Ga2S3 (space group I41md), Al substituting for Ga, 1 in 16 by HSE06 -> theoretical widest gap near the Fermi level 3.673 eV, theoretical gap between filled and empty levels 3.673 eV [measured: undoped Ga2S3 (Cc): band gap 3.2 eV]
InAl4PAs4 (space group Cm) by PBEsol -> theoretical widest gap near the Fermi level 1.255 eV, theoretical gap between filled and empty levels 1.255 eV
Sr2H3B5O11 (space group C2), neutral O vacancy (site 6 of 6), 42-atom cell by PBEsol -> theoretical widest gap near the Fermi level 4.238 eV, theoretical gap between filled and empty levels 4.238 eV
WCl4 (space group C2/m), neutral W vacancy, 40-atom cell by B3LYP (remark: doubtful) -> theoretical widest gap near the Fermi level 0.932 eV, theoretical gap between filled and empty levels 0.932 eV
Rb2NbSeCl5 (space group I4mm), W substituting for Nb, 1 in 4 by HSE06 (remark: doubtful) -> theoretical widest gap near the Fermi level 1.853 eV
Rb3NaBe2F8 (space group P-3m1), neutral vacancy on the rubidium sublattice (12-fold site), 28-atom cell by r2SCAN+D4 -> theoretical widest gap near the Fermi level 8.051 eV, theoretical gap between filled and empty levels 0.000 eV
Ca4NiO6 (space group R-3c) by PBEsol -> theoretical widest gap near the Fermi level 2.551 eV, theoretical gap between filled and empty levels 1.266 eV
SnGeSSe3 (space group P3m1), neutral sulfur on the tin site (next to 3 S and 3 Se), 36-atom cell by r2SCAN+D3(BJ) -> theoretical widest gap near the Fermi level 0.336 eV, theoretical gap between filled and empty levels 0.336 eV
ZnTe (space group R-3m), neutral Zn vacancy, 28-atom cell by DD-r2SCANH -> theoretical widest gap near the Fermi level 1.536 eV, largest spin moment on one atom 0.185 μB [measured: undoped ZnTe (sphalerite, F-43m): band gap 2.25 eV (at Γ)]
BaCuP2O7 (space group P-1), neutral vacancy on the oxygen sublattice (site 6 of 7), 44-atom cell by AM05 (remark: doubtful: the moment doesn't fit the electron count, so bands are partly filled on this k-mesh) -> theoretical widest gap near the Fermi level 3.844 eV, theoretical gap between filled and empty levels 0.000 eV
NiSe2O5 (space group C2/c), gallium at the nickel position, 1 in 4 by PBEsol (remark: doubtful: the moment doesn't fit the electron count, so bands are partly filled on this k-mesh) -> theoretical widest gap near the Fermi level 1.121 eV, theoretical gap between filled and empty levels 0.000 eV
NaAgF2 (space group P63/mmc), neutral vacancy on the fluorine sublattice, 32-atom cell by HSE06 -> theoretical widest gap near the Fermi level 2.158 eV, theoretical gap between filled and empty levels 0.000 eV
Na2ZnO2 (space group P21/c), neutral vacancy on the sodium sublattice (site 1 of 2), 40-atom cell by LDA (remark: doubtful: the moment doesn't fit the electron count, so bands are partly filled on this k-mesh) -> theoretical widest gap near the Fermi level 1.629 eV, theoretical gap between filled and empty levels 0.000 eV
Rb2MnF4 (space group C2/m) by PBEsol (remark: doubtful: it relaxed to a cell whose proportions differ from the given one's by over 8%) -> theoretical widest gap near the Fermi level 2.208 eV, theoretical gap between filled and empty levels 2.208 eV
Gd6MoO12 (space group R-3) by HSE06 -> theoretical widest gap near the Fermi level 3.191 eV, theoretical gap between filled and empty levels 3.191 eV, largest spin moment on one atom 6.910 μB
GaAl7P7As (space group Cm), neutral lithium interstitial, 32-atom cell by HSE06 -> theoretical widest gap near the Fermi level 2.045 eV, theoretical gap between filled and empty levels 0.000 eV
Ca6GeO8 (space group Fm-3m), neutral oxygen self-interstitial, 30-atom cell by HSE06 -> theoretical widest gap near the Fermi level 4.451 eV, theoretical gap between filled and empty levels 4.451 eV
tetragonal PtS, beryllium at the platinum position, 1 in 16 by HSE06 -> theoretical widest gap near the Fermi level 1.514 eV, theoretical gap between filled and empty levels 1.514 eV [measured: PtS (tetragonal, B17, P42/mmc): band gap 0.64 eV (polycrystal, thermal gap, p-type)]
Ag5PO4Te (space group P4/nmm) by TASK -> theoretical widest gap near the Fermi level 1.256 eV, theoretical gap between filled and empty levels 1.256 eV
Ga3Al5P8 (space group Amm2), neutral H interstitial, 32-atom cell by HSE06 -> theoretical widest gap near the Fermi level 1.343 eV, theoretical gap between filled and empty levels 0.000 eV
HfO2 (space group P42/nmc) by HSE06 -> theoretical widest gap near the Fermi level 6.337 eV, theoretical gap between filled and empty levels 6.337 eV [measured: HfO2 (monoclinic, P21/c): band gap 5.7 eV]
rhombohedral LaAlO3 (space group R-3c) by OFR2 -> theoretical widest gap near the Fermi level 3.896 eV, theoretical gap between filled and empty levels 3.896 eV [measured: band gap 5.6 eV (perovskite)]
delafossite CuAlO2 (space group R-3m), phosphorus at the aluminum position, 1 in 16 by HSE06 -> theoretical widest gap near the Fermi level 2.778 eV, theoretical gap between filled and empty levels 2.778 eV
Sn2Ge2SSe7 (space group P3m1) by HSE03 -> theoretical widest gap near the Fermi level 0.383 eV, theoretical gap between filled and empty levels 0.383 eV
Ag2TeS (space group P1) by HSE06 -> theoretical widest gap near the Fermi level 1.054 eV, theoretical gap between filled and empty levels 1.054 eV
CrSbSe3 (space group Pnma) by HSE06 -> theoretical widest gap near the Fermi level 1.287 eV, theoretical gap between filled and empty levels 1.287 eV, largest spin moment on one atom 3.156 μB [measured: band gap 0.7 eV (polycrystal, resistivity against temperature)]
Ag2ZnI4 (space group Pmn21), lithium at the zinc position, 1 in 4 by r2SCAN -> theoretical widest gap near the Fermi level 2.658 eV, theoretical gap between filled and empty levels 0.000 eV
LiTlZnSe2 (space group P3m1), S substituting for Se (next to 1 Li and 3 Zn), 1 in 12 by LDA -> theoretical widest gap near the Fermi level 0.776 eV, theoretical gap between filled and empty levels 0.776 eV
B5N4P (space group Imm2), oxygen at the nitrogen position (site 2 of 2), 1 in 20 by GFN1-xTB (tight binding) -> theoretical widest gap near the Fermi level 3.035 eV, theoretical gap between filled and empty levels 0.000 eV
ZrTeSe4 (space group P2/m), V substituting for Zr, 1 in 4 by HSE06+D3(BJ) (remark: doubtful: the moment doesn't fit the electron count, so bands are partly filled on this k-mesh) -> theoretical widest gap near the Fermi level 0.927 eV, theoretical gap between filled and empty levels 0.000 eV, net spin moment of the cell 1.5 μB, largest spin moment on one atom 1.844 μB
ScSb3S6 (space group P21/m), In substituting for Sc, 1 in 4 by r2SCAN+D3(BJ) -> theoretical widest gap near the Fermi level 0.824 eV, theoretical gap between filled and empty levels 0.824 eV
YCuTe2 (space group P2/m), silver at the copper position, 25% Ag by HSE06 -> theoretical widest gap near the Fermi level 1.049 eV, theoretical gap between filled and empty levels 1.049 eV [measured: undoped YCuTe2 (low-temperature trigonal, P-3m1): band gap 0.6 eV (ceramic)]